First-principles data

Within MACE-MPA-0+D3(BJ) (machine-learned potential), GaScMgO4 [R3m, No. 160] (+0.5% strain applied along the [0001] axis) is found to have an energy difference ΔE with respect to the unstrained lattice of 0.159 meV per atom and a uniaxial stress (+ tensile, − compressive) of 0.889 GPa.

Within r2SCAN+D3(BJ), Mo2WNbS8 [Pmm2, No. 25] ((010) plane strained biaxially by -3%) is found to have a cell length a of 3.114 angstrom, a lattice parameter b of 12.32 angstrom, a lattice parameter c of 5.403 angstrom, a D_calc of 5.806 g/cm3, a ⟨dNN⟩ of 2.391 angstrom and a minimum first-shell coordination distance d_min of S of 2.385 angstrom.

LiNaTe [P4/nmm, No. 129] was studied in PBE+SOC, where its cell volume per atom equals 25.3 Å³/atom. Experimentally, LiNaTe (Pnma) has a volume of 25.07 Å³/atom (diffraction).

Within GGA-PBEsol, Pt3Ge [C2/m, No. 12] (under an applied pressure of 6 GPa) is found to have a theoretical band gap of 0.00 eV.